At the SevenNet-l3i5 (machine-learned potential) level, hexagonal CoSr$_3$C$_3$P$_3$ [P6$_3$/m, #176] shows a cell volume per atom of 24.0 A^3/atom. At the MACE-MPA-0 (machine-learned potential) level, orthorhombic RhCo$_7$W [Imm2, #44] shows a cell volume per atom of 11.7 A^3/atom. According to vdW-DF-C09, orthorhombic Ca$_2$Sr$_2$SO$_3$ [Imm2, #44] has a cell volume per atom of 17.9 A^3/atom. According to DFT-r2SCAN, orthorhombic SnIn$_2$O$_5$ [Cmcm, #63] has a cell volume per atom of 14.1 A^3/atom. At the r2SCAN+D3(BJ)-ATM level, monoclinic V$_2$ZnMg$_2$O$_8$ [C2/m, #12] shows a cell volume per atom of 10.9 A^3/atom. At the HSE06+D3(BJ) level, monoclinic tantalum diselenide (TaSe$_2$) [C2/m, #12] shows a cell volume per atom of 20.2 A^3/atom. Experiment gives TaSe2 (P63/mmc) a volume of 21.75 Å³/atom (diffraction). At the DFT-PBEsol level, orthorhombic SnCs$_2$Br$_2$Cl$_2$I$_2$ [Fmmm, #69] shows a cell volume per atom of 36.6 A^3/atom. According to SevenNet-0 (machine-learned potential), orthorhombic Zr$_3$GeO [Cmcm, #63] has a cell volume per atom of 16.9 A^3/atom.